DFT results

Formula & Symmetry & Case & observed & Theory & Average volume per atom [Å³ per atom] \\
\hline
Be3AlPBi2 & P-6m2 & under 8 GPa & - & SevenNet-0 (machine-learned potential) & 18 \\
SnGeSi2P4 & I-4 & - & - & PBEsol & 19 \\
TaP (tantalum monophosphide) & I41md & ε_[100] = -1.5%, uniaxial & - & r2SCAN & 16 \\
NbWSi & P-62m & - & - & PBE & 16 \\
β-LiAsSe2 & - & - & volume 21.74 Å³/atom (100 K, diffraction) & PET-OMAD-S+D3(BJ) (machine-learned potential) & 19 \\
CdSnP2 & P3m1 & +1.5% uniaxial strain along [11-20] & - & PBE & 27 \\
Co4MgGe & P-6m2 & - & - & PBE & 12 \\
CdHgZn3S5 & R3m & - & - & Stillinger-Weber (force field) & 22 \\